| crystal | space group | system | experiment | theory | remark | result |
|---|---|---|---|---|---|---|
| B1 LiBr | - | under 1.5 GPa | - | DFT (r2SCAN) | doubtful | hole mass (harmonic mean over directions) 0.884 m_e |
| Nb4SiTe4 | - | 2D slab | - | DFT (PBEsol) | doubtful: the gap is so narrow that the bands may be crossed or inverted | computed band gap 0.06 eV |
| YHF2 | P4/mmm, #123 | - | - | HSEsol | - | computed band gap 5.43 eV |
| Ag | Fm-3m, #225 | - | volume = 16.87 Å³/atom (diffraction) | WC | - | volume 16.9 Å³ per atom |
| KLi2F3 | Immm, #71 | under 4.5 GPa | - | PBE+D3(BJ) | - | mean electron effective mass 0.67 electron masses |
| PbSnSTe | C2/m | +1% uniaxial strain along [010], other dimensions held | - | DFT (PBE) | - | mean distance to the nearest neighbour 3.019 Å; shortest distance from Sn to its first shell of neighbours 2.899 Å; longest distance from Sn to its first shell of neighbours 3.228 Å |
| 1T-HfS2 | P-3m1, #164 | +3% biaxial strain in (0001), no Poisson relaxation | - | DFT (LDA) | - | hole mass (harmonic mean over directions) 0.707 m_e; energy relative to the unstrained cell 18.86 meV/atom; mean in-plane stress, positive in tension 4.781 GPa |
| CaCl2-type CaBr2 | Pnnm, #58 | - | - | GW (G₀W₀@PBE) | - | computed smallest direct gap 6.838 eV |
| Nb5C2N3 | R-3m, #166 | under 4 GPa | - | DFT (PBEsol) | - | lattice constant a 3.100 Å; lattice constant c 38.20 Å; density 8.311 g/cm³; mean distance to the nearest neighbour 2.180 Å; shortest distance from C to its first shell of neighbours 2.165 Å; longest distance from C to its first shell of neighbours 2.167 Å |
| GaAlP2 | P3m1, #156 | under 0.5 GPa | - | DFT (PBE) | - | lattice constant a 3.876 Å; lattice constant c 6.377 Å; density 3.176 g/cm³; mean distance to the nearest neighbour 2.376 Å; shortest distance from Al to its first shell of neighbours 2.373 Å; longest distance from Al to its first shell of neighbours 2.387 Å |
| ZrTaSe4 | P-3m1, #164 | - | - | PBE+D3(BJ) | - | density 7.243 g/cm³; mean distance to the nearest neighbour 2.640 Å; lattice constant a 3.581 Å; lattice constant c 12.14 Å; mean distance from the Ta site to its 6 nearest neighbours 2.619 Å |
| Bi2FeAlO6 | C2/m | - | - | DFT (LDA) | doubtful | net magnetic moment 0.24 μB per atom |
| LuVGe4 | F222, #22 | - | - | rSCAN | doubtful: it includes the strain energy of another functional's geometry | formation energy -0.18 eV per atom |
| WP2 | C2/m, #12 | +2.4% uniaxial strain parallel to [001] | unstrained WP2 (C2/m): volume = 14.60 Å³/atom (diffraction) | DFT (PBE) | - | volume 15.0 Å³ per atom |
| Ag3Zn3Sn2 | Pmm2, #25 | - | - | PET-OMat-S (machine-learned potential) | without LO-TO splitting | highest zone-center phonon frequency 161 cm⁻¹ |
| In4AsSb3 | Amm2, #38 | - | - | SCAN | - | formation energy -0.20 eV per atom |
| Cu2Ga2SSe3 | P3m1, #156 | - | - | PBE+D3(BJ) | - | volume 20.8 Å³ per atom |
| HfZr4N5 | I4/m | - | - | DFT (r2SCAN) | - | formation energy -1.99 eV per atom |
| tetragonal TaRu | - | relaxed from Cmmm | - | rev-vdW-DF2 | - | density of states within about 0.2 eV of the Fermi level 0.987 states/eV per atom; mean Fermi velocity 5.011 10⁵ m/s |
| AgCu2In | F-43m, #216 | under 2 GPa | - | r2SCAN+SOC | - | density of states within about 0.2 eV of the Fermi level 0.253 states/eV per atom; mean Fermi velocity 13.41 10⁵ m/s |
| CuAu-type CuInS2 | - | -1% uniaxial strain parallel to [100] | unstrained CuInS2 (chalcopyrite, I-42d): band gap = 1.5 eV (298 K) | DFT (r2SCAN) | - | computed smallest direct gap 0.321 eV |
| Cs2O | R-3m, #166 | +1.5% uniaxial strain parallel to [1-100] | unstrained Cs2O (R-3m): volume = 33.10 Å³/atom (diffraction) | DFT (PBE) | - | volume 39.5 Å³ per atom |
| VW2Ge3Si3 | I4mm, #107 | - | - | MS2 | - | density of states within about 0.2 eV of the Fermi level 0.291 states/eV per atom |
| Zn4Sn2SiGeO12 | R3 | at 2.5 GPa | - | rigid-ion Morse (force field) | - | volume 9.9 Å³ per atom |
| SiSn | P63mc, #186 | - | - | DFT (r2SCAN) | - | computed band gap 0.38 eV |
| InI | - | 2D slab | - | DFT (PBE) | - | computed band gap 2.14 eV |
| SbCrNbO6 | P321, #150 | - | - | DFT (r2SCAN) | - | largest spin moment on one atom 3.610 μB |
| SiGe | Ama2 | -2% uniaxial strain along [010] | - | DFT (PBEsol) | - | volume 21.3 Å³ per atom |
| Ta2WSi3C6 | P3m1, #156 | - | - | PET-OMAD-S (machine-learned potential) | - | lowest optical phonon at the zone centre (negative if imaginary) 45.76 cm⁻¹ |
| GeSiO4 | Cc, #9 | - | - | DFT (LDA) | - | mean electron effective mass 1.20 electron masses |
| TiGeSi2O8 | Immm, #71 | +1% isotropic strain within the (100) plane | - | DFT (r2SCAN) | - | volume 9.0 Å³ per atom |
| BaPd2P2 | P4/mmm, #123 | under 2 GPa | - | DFT (PBE) | - | density of states within about 0.2 eV of the Fermi level 0.287 states/eV per atom |